DFT results

When ZrTa3 (space group Fm-3m, no. 225) is calculated with BEEF-vdW, the volume per atom is 19 Å3/atom.
We ran r²SCAN on Pt2Si (space group P6_3/mmc, no. 194) and found that its volume per atom is 15 Å3/atom. In experiments on Pt2Si (I4/mmm), the volume is 15.49 Å³/atom (diffraction).